Calculated properties

compound; space group; system; functional; remark; formation energy [eV per atom]; observed
SnLu2Te; I-42d; -; HSE06; doubtful: it includes the strain energy of another functional's geometry; -0.57; -
Ag3Mg; Pmmn; -; r²SCAN; -; -0.13; -
In2CdCu2Se5; Cm; -; r2SCAN+D3(BJ)-ATM; doubtful: it includes the strain energy of another functional's geometry; -0.57; -
Rh2UGe2; I4/mmm; -; OFR2; doubtful: it includes the strain energy of another functional's geometry; -0.56; -
Ni2RhFe; P4/mmm; -; TPSS; doubtful: it includes the strain energy of another functional's geometry; -0.06; -
CsClF6; R-3; -; HSE06; -; -1.11; -
Cd2Zn2SeTe3; Amm2; -; PBEsol; -; -0.42; -
CrTiHf2N4; Pmm2; -; PBEsol; -; -1.60; -
KSbTe2; R3m; -; WC; doubtful: it includes the strain energy of another functional's geometry; -0.49; -
Hg3PbSe3Te; Pmm2; -; PET-OMAD-S (machine-learned potential); -; -0.20; -
LiBa2Fe2N3; C2/c; -; LDA; doubtful: it includes the strain energy of another functional's geometry; -0.88; -
rocksalt InP; Fm-3m; -; RPA@r2SCAN; -; -0.07; InP (F-43m): formation enthalpy -75 kJ/mol (298 K, thermochemical tables)
Zn2TlAlCl4; Cm; -; PBEsol; -; -0.80; -
GaFe4Pt4; I4/mmm; -; MACE-MPA-0 (machine-learned potential); -; -0.25; -
VGe2; I4/mmm; -; OFR2; -; -0.10; -
BiPbCa2O6; R3; -; PBEsol; -; -1.89; -
MnNiGe; P63/mmc; -; LDA; -; -0.21; -
ordered CdS0.5Te0.5; R3m; R3m order with 12% unlike pairs; PBEsol; doubtful: it includes the strain energy of another functional's geometry; -0.42; -
Hf3Co2Pt2Si5; Pmm2; -; r²SCAN; -; -0.72; -
ordered HgSnS1.5Te0.5; Cm; -; r²SCAN; -; -0.25; -
Ag3Pt4; R3; -; r2SCAN-L; doubtful: it includes the strain energy of another functional's geometry; -0.01; -
MgRu3Ta8; P4/mmm; -; MACE-MPA-0 (machine-learned potential); -; -0.13; -
NbTaTe; P4mm; -; r2SCAN+D3(BJ); -; -0.30; -
GaRu2W; P4/mmm; -; HSE06; doubtful: it includes the strain energy of another functional's geometry; -0.30; -
Hg2Be3S3Te2; I-4m2; -; MS2; doubtful: it includes the strain energy of another functional's geometry; -0.46; -
HgAsSb; P4/nmm; -; HSE06; doubtful: it includes the strain energy of another functional's geometry; 0.09; -
In5CdLa; P4/mmm; -; r²SCAN; -; -0.31; -
In4N2AsSb; P-4m2; -; WC; doubtful: it includes the strain energy of another functional's geometry; 0.19; -
Hf2ZrTiSi4; Pm; -; MS2; doubtful: it includes the strain energy of another functional's geometry; -0.75; -
ordered CuGa0.5Al0.5S2; I-4; -; revTPSS; doubtful: it includes the strain energy of another functional's geometry; -0.63; -
RhTi8; I4/mmm; -; rVV10; -; -0.14; -
C10H4O2S4; P-1; -; mBEEF; doubtful: it includes the strain energy of another functional's geometry; -0.14; -